According to an estimate of Ce³⁺'s light (r2SCAN+U ΔSCF and a learned potential's force constants), Ba3HfO5 [I4/mcm] (remark: in a strongly distorted host) has an estimated Stokes shift for trivalent cerium of 0.82 eV and an estimated PL linewidth of each Ce(III) doublet component at T = 300 K of 361 meV.
At the an estimate of Ce³⁺'s light (r2SCAN+U ΔSCF and a learned potential's force constants) level, KLiBaCaH6 [F-43m] (remark: in a strongly distorted host) shows an estimated Stokes shift for trivalent cerium of 0.64 eV and an estimated PL linewidth of each Ce(III) doublet component at T = 300 K of 393 meV.
According to an estimate of Ce³⁺'s light (PBEsol ΔSCF and a learned potential's force constants), barytocalcite barium calcium carbonate has an estimated Stokes shift for trivalent cerium of 0.18 eV and an estimated PL linewidth of each Ce(III) doublet component at T = 300 K of 179 meV.
According to an estimate of Ce³⁺'s light (r2SCAN+U ΔSCF and a learned potential's force constants), KBa2O(PO4) [I4/mcm] has an estimated Stokes shift for trivalent cerium of 0.79 eV and an estimated PL linewidth of each Ce(III) doublet component at T = 300 K of 357 meV.
At the an estimate of Ce³⁺'s light (r2SCAN+U ΔSCF and a learned potential's force constants) level, Li8Ba3Ca3Si4N12 [P2] shows an estimated Stokes shift for trivalent cerium of 0.32 eV and an estimated PL linewidth of each Ce(III) doublet component at T = 300 K of 237 meV.
At the an estimate of Ce³⁺'s light (PBEsol ΔSCF and a learned potential's force constants) level, NaLiCaI4 [Pnma] shows an estimated Stokes shift for trivalent cerium of 0.20 eV and an estimated PL linewidth of each Ce(III) doublet component at T = 300 K of 169 meV.
At the an estimate of Ce³⁺'s light (PBEsol ΔSCF and a learned potential's force constants) level, Li8Sr3Ca3Si4N12 [P2] shows an estimated Stokes shift for trivalent cerium of 0.26 eV and an estimated PL linewidth of each Ce(III) doublet component at T = 300 K of 207 meV.
According to an estimate of Ce³⁺'s light (r2SCAN+U ΔSCF and a learned potential's force constants), Rb2NaGdH6 [Fm-3m] has an estimated Stokes shift for trivalent cerium of 0.22 eV and an estimated PL linewidth of each Ce(III) doublet component at T = 300 K of 303 meV.
At the an estimate of Ce³⁺'s light (r2SCAN+U ΔSCF and a learned potential's force constants) level, BaLuHO2 [P3_221] shows an estimated Stokes shift for trivalent cerium of 0.65 eV and an estimated PL linewidth of each Ce(III) doublet component at T = 300 K of 363 meV.
At the an estimate of Ce³⁺'s light (PBEsol ΔSCF and a learned potential's force constants) level, distrontium silicate [Pnma] shows an estimated Stokes shift for trivalent cerium of 0.42 eV and an estimated PL linewidth of each Ce(III) doublet component at T = 300 K of 269 meV.
According to an estimate of Ce³⁺'s light (r2SCAN+U ΔSCF and a learned potential's force constants), Ba2Ge5Si3O18 [P-6] has an estimated Stokes shift for trivalent cerium of 0.28 eV and an estimated PL linewidth of each Ce(III) doublet component at T = 300 K of 214 meV.
According to an estimate of Ce³⁺'s light (r2SCAN+U ΔSCF and a learned potential's force constants), Ca2GaAl3O8 [Pm] has an estimated Stokes shift for trivalent cerium of 0.23 eV and an estimated PL linewidth of each Ce(III) doublet component at T = 300 K of 208 meV.